First-principles data

Task: estimate the r²SCAN result for K2HfNbO6 (Fm-3m) (remark: without LO-TO splitting).
Answer: top zone-centre optical mode 859 cm-1

Task: estimate the GGA-PBEsol result for ordered Hf0.75Ti0.25O2 (C2/m) ((001) biaxial strain, ε = -1.6%) (remark: without LO-TO splitting).
Answer: top zone-centre optical mode 801 cm-1

Q: What does GGA-PBEsol give for WRuCo2 (I-4m2) (remark: without LO-TO splitting)?
A: The top zone-centre optical mode is 226 cm-1.

Task: estimate the GGA-PBEsol result for β-SrHN (remark: without LO-TO splitting).
Answer: top zone-centre optical mode 3215 cm-1

Q: What does r²SCAN give for PbSi6C2Ge5 (R3m) (remark: without LO-TO splitting)?
A: The top zone-centre optical mode is 757 cm-1.

Q: What does GGA-PBEsol give for Sr3Ti2ZrO9 (P-3m1) (remark: without LO-TO splitting)?
A: The top zone-centre optical mode is 845 cm-1.

Task: estimate the r²SCAN result for NaZn2AlS4 (I-42m) (remark: without LO-TO splitting).
Answer: top zone-centre optical mode 445 cm-1

Task: estimate the HSE result for ordered CdSe0.2Te0.8 (R3m) ((0001) biaxial strain, ε = -1%) (remark: without LO-TO splitting).
Answer: top zone-centre optical mode 185 cm-1

Q: What does GGA-PBEsol give for hafnium monosulfide (I41md) ((001) biaxial strain, ε = -3%) (remark: without LO-TO splitting)?
A: The top zone-centre optical mode is 370 cm-1.

Task: estimate the PET-OMat-S (machine-learned potential) result for Cu2SnTe3 (Imm2) (under 4.5 GPa pressure) (remark: without LO-TO splitting).
Answer: top zone-centre optical mode 206 cm-1

Q: What does Stillinger-Weber (force field) give for Zn2SSe (P-4m2) (remark: without LO-TO splitting)?
A: The top zone-centre optical mode is 452 cm-1.

Task: estimate the r²SCAN result for stolzite (lead tungstate) (remark: without LO-TO splitting).
Answer: top zone-centre optical mode 918 cm-1
In experiments on it, the highest zone-centre phonon is 906 cm⁻¹ (scheelite, 300 K, Raman scattering).

Task: estimate the r²SCAN result for AuAgPb4 (P4/mmm) (remark: without LO-TO splitting).
Answer: top zone-centre optical mode 105 cm-1

Q: What does GGA-PBEsol give for Sr6S5Te (C2/m) (lattice fixed to that of Ba6S5Te) (remark: without LO-TO splitting)?
A: The top zone-centre optical mode is 192 cm-1.

Task: estimate the GGA-PBEsol result for Co4GaAlSn2 (Pmmm) (remark: without LO-TO splitting).
Answer: top zone-centre optical mode 296 cm-1

Q: What does GGA-PBEsol give for Ti2AgB2 (Cmmm) (remark: without LO-TO splitting)?
A: The top zone-centre optical mode is 878 cm-1.